Computed values

Compound  Space group  experiment  Theory  Result
monoclinic K2 S3 Te1  P21/c, monoclinic  a = 6.36 Å (293 K, X-ray diffraction, on the paper's own axes)  r²SCAN  a-axis lattice constant 6.399 angstrom; lattice constant b 9.143 angstrom; c 14.65 angstrom; ∠(a, c) of the conventional cell 115.2 °
tetragonal Ca2 Pd3 Sc1  P4/mmm, tetragonal  -  r²SCAN  a-axis lattice constant 3.387 angstrom; c 10.60 angstrom; ρ 6.067 g/cm³; mean NN distance 2.908 angstrom; minimum nearest-neighbour distance 2.819 angstrom